orthorhombic Cu$_{3}$InO$_{6}$ (space group Cmmm) | r²SCAN+DMFT at 600 K | spectral weight on magnetic ions normalised to the total at the poorer edge of the DMFT energy gap, assigned 0 if there is no gap or a broad band sets it: 0.00 %
corundum-type indium sesquioxide | DFT-HSE06 | calculated minimum direct energy gap: 2.74 eV; vs experiment: In2O3 (Ia-3): band gap = 2.6 eV
half-Heusler TiRhSb | DFT-r2SCAN | enthalpy of formation: -0.94 eV atom⁻¹
CuPt-ordered Ga$_{2}$AsP (space group R3m) | DFT-r2SCAN | modulus of elasticity in shear: 52 GPa | Young's modulus (Y): 129 GPa
LiCdSb (space group P63mc) | AFQMC on cohesion (with the RPA's size correction) | AFQMC cohesive energy: 2.22 eV atom⁻¹ | correlation share of E$_{coh}$: 54 %
tetragonal BeZnSi$_{2}$P$_{4}$ (space group I-42m), (2 1 1) facet | DFT-r2SCAN | surface energy σ: 1.16 J m⁻²
orthorhombic GdCo$_{2}$B$_{6}$ (space group Immm) | DFT-r2SCAN | net spin moment: 0.00 μB per atom
La2TcN3 (space group Immm) | DFT-r2SCAN | net spin moment: 0.00 μB per atom
pyrochlore Er$_{2}$V$_{2}$O$_{7}$ | DFT-r2SCAN | bulk elastic modulus: 219 GPa
ZrNi4P2 (space group P42/mnm) | DFT-r2SCAN | calculated density: 7.64 g cm⁻³ | energy relative to the most stable decomposition products: -20 meV per atom | cohesive energy: 5.29 eV atom⁻¹ | electronic density of states at the Fermi level N(E$_{F}$): 0.82 per eV per atom
tetragonal Mn$_{3}$Fe$_{3}$Ga$_{2}$ (space group P-4m2) | DFT-r2SCAN | calculated bandgap: 0.00 eV
cubic GeTe (space group Fm-3m) | r²SCAN+rVV10 | calculated density: 6.33 g cm⁻³ | energy relative to the most stable decomposition products: 49 meV per atom | cohesive energy: 3.30 eV atom⁻¹; vs experiment: density = 6.16 g/cm³ (cubic, 298 K); GeTe (R3m): cohesive energy = 589 kJ/mol (heats of formation)
tetragonal NaCdAs (space group P4/nmm) | DFT-r2SCAN | enthalpy of formation: -0.48 eV atom⁻¹
orthorhombic EuPdHg$_{2}$ (space group Cmcm) | r²SCAN+rVV10 (remark: the magnetic order is undecided) | maximum atomic magnetic moment μ$_{max}$: 6.76 μB | net magnetization: 0.00 T | absolute DOS spin polarization at E$_{F}$: 0.00 % | magnetic energy difference ΔE = E$_{other}$ − E$_{FM}$ (lowest-energy other order): -6 meV per magnetic atom
Ca2MoO5 (space group C2) | the RPA on the rivals' mixture (on r²SCAN's orbitals) | energy above the mixture of competing phases (RPA): 78 meV per atom
SrZnSnSe4 (space group Ama2) | DFT-r2SCAN | high-frequency dielectric constant ε$_{∞}$ (r2SCAN): 6.13
rock-salt strontium monoselenide (space group Fm-3m) | r²SCAN+rVV10, harmonic | min. optical phonon freq. at Γ (DFT-r2SCAN, neg. if imag.): 141 cm^-1 | highest zone-centre mode frequency from r²SCAN, neglecting LO–TO splitting: 141 cm^-1 | r2SCAN frequency of the softest cell-doubling mode (imaginary shown as negative): 69 cm^-1 | largest imaginary phonon frequency (r2SCAN, given as negative, 0 if none): 0 cm^-1 | highest r2SCAN phonon frequency: 206 cm^-1 | r²SCAN mean phonon frequency: 120 cm^-1; vs experiment: zone-centre TO phonon = 141 cm⁻¹
tetragonal Sc$_{4}$GeTe$_{2}$ (space group I-42d) | DFT-r2SCAN (remark: the magnetic order is undecided) | net spin moment: 0.00 μB per atom
rhombohedral Li$_{2}$Ta$_{4}$O$_{11}$ (space group R-3c) | QSGW with the vertex | quasiparticle band gap from QSGW including vertex corrections: 6.33 eV | minimum vertical gap E$_{g}$,dir at the vertex-corrected QSGW level: 6.48 eV
Ba2NiZn (space group R3m) | r²SCAN+rVV10 | modulus of elasticity in shear: 6 GPa | Young's modulus (Y): 17 GPa
BaIn4Te7 (space group Pmn21) | G0W0@r²SCAN, before the exciton | calculated E$_{g}$ (G0W0, no excitonic correction): 2.27 eV
cubic PdGa$_{2}$ (space group Fm-3m), (2 1 0) facet | DFT-r2SCAN (remark: perhaps lowered by a distortion) | surface energy σ: 1.03 J m⁻²
tetragonal LaTi$_{2}$Ir$_{2}$ (space group I4/mmm), (0 0 1) facet | DFT-r2SCAN | WF: 2.80 eV
rhombohedral PaV$_{3}$O$_{6}$ (space group R3) | DFT-HSE06 | calculated bandgap: 1.23 eV
PdCrSbO6 (space group P42nm) | r²SCAN+U | calculated density: 6.47 g cm⁻³ | energy relative to the most stable decomposition products: 7 meV per atom
tetragonal ScAg$_{2}$ (space group I4/mmm) | DFT-r2SCAN | calculated density: 7.78 g cm⁻³ | energy relative to the most stable decomposition products: -55 meV per atom | cohesive energy: 3.55 eV atom⁻¹ | electronic density of states at the Fermi level N(E$_{F}$): 0.37 per eV per atom
orthorhombic Ba₂GeSi₂Zn (space group Fmmm) | DFT-r2SCAN | net spin moment: 0.00 μB per atom
ferroelectric LiTaO3 (space group R3c) | DFT-r2SCAN | average volume per atom: 10.5 Å³/atom; vs experiment: volume = 10.57 Å³/atom (293 K, diffraction)
tetragonal LiAu$_{7}$Al$_{2}$ (space group I4/mmm), (1 1 6) facet | DFT-r2SCAN | surface energy σ: 0.90 J m⁻²
defect chalcopyrite zinc gallium telluride (space group I-4) | HSE06+D3 | enthalpy of formation: -0.44 eV atom⁻¹
Zr3Co8Cu (space group R-3m) | DFT-r2SCAN (remark: the magnetic order is undecided) | maximum atomic magnetic moment μ$_{max}$: 1.62 μB | net magnetization: 0.00 T | absolute DOS spin polarization at E$_{F}$: 0.00 % | magnetic energy difference ΔE = E$_{other}$ − E$_{FM}$ (lowest-energy other order): -1 meV per magnetic atom
cubic Mn$_{6}$Ni$_{16}$P$_{7}$ (space group Fm-3m) | DFT-r2SCAN | modulus of elasticity in shear: 101 GPa | Young's modulus (Y): 258 GPa